## RbAlS2 (space group Immm)
DFT-LDA results
volume: 26.2 Å³ per atom

## KReBr₆ (space group R-3), (0001) plane strained biaxially by -2%
PET-OMat-S (machine-learned potential) results
volume: 35.2 Å³ per atom

## ZrNi₂Cu₃ (space group P6/mmm)
PET-OMat-S (machine-learned potential) results
volume: 13.4 Å³ per atom

## delafossite CuCoO₂
GGA-PBEsol results
volume: 9.7 Å³ per atom
measured: volume = 10.05 Å³/atom (diffraction)